DFT results

| crystal | space group | case | method | remark | result | lab value |
|---|---|---|---|---|---|---|
| Zr5Pb3Se | P63/mcm | neutral Pb interstitial, 36-atom cell | DFT (LDA) | - | density of states N(E) averaged over approximately EF ± 0.4 eV 0.529 states/eV per atom | - |
| BaAgCuSeS | C2/m | - | DFT (r2SCAN) | - | hole effective mass (harmonic mean over directions) 0.659 mₑ | - |
| NbWS2Se2 | P3m1 | - | GFN1-xTB (tight binding) | - | density of states N(E) averaged over approximately EF ± 0.4 eV 0.585 states/eV per atom | - |
| triclinic AlGa3P4 | P-1, no. 2 | neutral V_{Ga} defect (site 3 of 3), 32-atom supercell | DFT (r2SCAN) | - | average outward displacement of the defect's nearest neighbors 0.014 angstrom; largest displacement magnitude among host-lattice atoms 0.434 angstrom | - |
| monoclinic Hf5SSe9 | Cm, no. 8 | two-dimensional structure, 1 ML | r²SCAN+D3(BJ) | - | calculated bandgap energy 1.03 eV | - |
| Zr3Ta5C8 | Cm | - | r²SCAN+D3(BJ)-ATM+SOC | - | density of states N(E) averaged over approximately EF ± 0.4 eV 0.263 states/eV per atom | - |
| W5MoN6 | P3m1 | neutral N vacancy (site 2 of 6), 48-atom cell | HSE03 | - | density of states N(E) averaged over approximately EF ± 0.4 eV 0.585 states/eV per atom | - |
| orthorhombic AlB4Cr2V | Pmmm, no. 47 | neutral Vac_{Al} defect, 32-atom supercell, referenced to the pure elements | DFT (PBEsol) | - | defect formation energy 3.36 eV | - |
| Ir8Al7Co | I4/mmm | close pair | r²SCAN+rVV10 | doubtful | E(pair) − E(isolated defects) 0.372 eV | - |
| trigonal Hf3S7TeZr | P3m1, no. 156 | Bi_{Zr} defect, on 1 of 4 sublattice sites | r²SCAN+D3(BJ) | - | lattice parameter a 3.689 angstrom; c lattice constant 24.17 angstrom; mean dopant–neighbour distance over the 3 closest atoms 2.758 angstrom; relative change in volume per atom 1.492 % | - |
| triclinic LiC2HO2 | P-1, no. 2 | (010) surface plane, film thickness 14.1 Å | N12 | - | electron affinity 3.08 eV | - |
| VS | Pnma | (010) surface, 7.9 Å film | DFT (PBEsol) | - | density of states N(E) averaged over approximately EF ± 0.2 eV 1.040 states/eV per atom | - |
| orthorhombic AgAuLa2Mg4 | Amm2, no. 38 | (110) surface plane, film thickness 4.0 Å | DFT (PBEsol) | - | work function Φ 2.72 eV | - |
| alpha-PbO2-type GeO2 | - | - | rigid-ion Morse (force field) | - | average volume per atom 9.3 Å^3/atom | GeO2 (P42/mnm): volume 9.21 Å³/atom (diffraction) |
| monoclinic SeTi2 | C2/m, no. 12 | (100) surface plane, film thickness 20.6 Å | DFT (LDA) | - | density of states N(E) averaged over approximately EF ± 0.2 eV 1.071 states/eV per atom | - |
| tetragonal HfNi2Si2 | I4/mmm, no. 139 | - | N12-SX | - | density of states N(E) averaged over approximately EF ± 0.4 eV 0.373 states/eV per atom | - |
| tetragonal Ir2Pt12Rh | I4/m, no. 87 | - | vdW-DF2 | - | formation energy per atom 0.03 eV/atom | - |
| orthorhombic KNaPdS2 | Cmc2_1, no. 36 | - | hybrid DFT (HSE06) | - | electron effective mass m* 0.71 mₑ | - |
| CuZrF6 | C2/m | (100) surface, 8.6 Å film | SevenNet-0 (machine-learned potential) | - | γ_surf 0.52 J m-2 | - |
| cubic CoMnPtZn | F-43m, no. 216 | neutral Mn_{Pt} defect, 32-atom supercell, referenced to the pure elements | MACE-MPA-0 (machine-learned potential) | - | defect formation energy 1.45 eV | - |
| HfPdCuGa | F-43m | Zr substituting for Hf, 1 in 8 | DFT (r2SCAN) | - | lattice parameter a 6.276 angstrom; mean dopant–neighbour distance over the 8 closest atoms 2.744 angstrom; relative change in volume per atom 0.233 % | - |
| AgZnTe2 | I-42d | - | vdW-DF2 | doubtful: it includes the strain energy of another functional's geometry | formation energy per atom -0.16 eV/atom | - |
| orthorhombic PRhTa | Pnma, no. 62 | (001) surface plane, film thickness 14.3 Å | DFT (r2SCAN) | - | mean distance to the closest neighbouring atom 2.417 angstrom; extent of the slab's atomic coordinates along the surface normal 12.89 angstrom; minimum atomic pair distance r_min 2.275 angstrom | - |
| orthorhombic BiIn2IrO8 | Cmmm, no. 65 | - | DFT (PBEsol) | not the ground state | lowest ω_opt(Γ) (< 0 if imaginary) 72.18 1/cm | - |